Simulation summary

r2SCAN meta-GGA gives Cr2O9Sr3Ti in No. 164 a magnetization M of 0.12 μ_B/atom.

PBE+U gives a free-standing 2D crystal of CdCl4Mn (-1% uniaxial strain in its plane, at right angles to a shortest lattice vector) a magnetization M of 0.83 μ_B/atom.

PBE+U gives LiNiO6Sn2 in No. 15 a magnetization M of 0.10 μ_B/atom.

DFT (PBE) predicts that C2Fe4RuTi3 in No. 127 has a magnetization M of 0.00 μ_B/atom.

DFT (PBEsol) predicts that CoRh in No. 166 has a magnetization M of 1.09 μ_B/atom.

DFT (PBEsol) gives Co4NbTa in No. 166 (remark: doubtful) a magnetization M of 0.07 μ_B/atom.

vdW-DF-C09 gives calcite-type vanadium borate (spins ferromagnetic) a magnetization M of 0.40 μ_B/atom. Experimentally, VBO3 (R-3c) has a net moment of 0.362 μB/atom (from static magnetisation).

DFT (PBEsol) predicts that MnO3V in No. 148 has a magnetization M of 0.80 μ_B/atom.

DFT (PBE) predicts that mu-Fe7Nb6 in No. 166 has a magnetization M of 0.64 μ_B/atom.

mBJ gives AgCrSSe in No. 160 (on the lattice of NaCrSSe) a magnetization M of 0.75 μ_B/atom.

RPBE gives Co3Cu2Ni in No. 8 (+2% uniaxial strain along [010]) a magnetization M of 0.94 μ_B/atom.

DFT (PBE) predicts that Cs6NiCdO2 in P-6m2 (-0.5% biaxial strain in the (10-10) plane) has a magnetization M of 0.01 μ_B/atom.

PBE0 gives F7K2Mn2Rb in No. 139 (remark: not the ground state) a magnetization M of 0.83 μ_B/atom.

DFT (PBEsol) predicts that TiVMn2B2 in Fmm2 has a magnetization M of 0.10 μ_B/atom.

DFT (PBE) gives AuNiW in No. 194 a magnetization M of 0.00 μ_B/atom.

r2SCAN meta-GGA gives O9RuSr3TiZr in No. 156 (-0.8% uniaxial strain along [0001]) a magnetization M of 0.13 μ_B/atom.

rSCAN gives MgFeF4 in Cmmm (-1.5% uniaxial strain along [001]) a magnetization M of 0.67 μ_B/atom.

r2SCAN meta-GGA predicts that CoCs3F9Zn2 in No. 194 has a magnetization M of 0.20 μ_B/atom.

DFT-LDA predicts that Sr2MnCoO6 in P4/mmm has a magnetization M of 0.48 μ_B/atom.

DFT (PBE) gives MoReTe4 in P-6m2 (at 3 GPa) a magnetization M of 0.14 μ_B/atom.

r2SCAN meta-GGA gives F11LiMnZr2 in No. 12 a magnetization M of 0.33 μ_B/atom.

DFT (PBEsol) predicts that Co9Fe in No. 187 has a magnetization M of 1.67 μ_B/atom.

DFT (PBE) predicts that CoIrNiAl in Pmmm has a magnetization M of 0.37 μ_B/atom.

DFT-LDA predicts that As2MnNiS6 in No. 5 has a magnetization M of 0.11 μ_B/atom.